Simulation summary

Crystal & Symmetry & measured & Method & V/N [Å^3/atom] \\
\hline
Ag1 Mo3 O10 & P4̄m2 & - & r2SCAN+U & 19 \\
Mo1 O4 Rh1 & Cmmm & - & r2SCAN+U & 11 \\
Al7 Ga1 La8 O24 & Pm3̄m & - & r2SCANh & 11 \\
Gd3Lu5Sc2H10O10 & P-4m2 & - & HSE06 & 12 \\
Ac1 Ba1 Fe1 Mg1 O5 & P4mm & - & HSE06 & 14 \\
RbBa4O4 & I4/m & - & r²SCAN & 25 \\
lead(II) oxide & Im3̄ & PbO (P4/nmm): volume = 19.83 Å³/atom (295 K, diffraction) & HSE06 & 29 \\
HfTaBi & P4/nmm & - & r²SCAN & 24 \\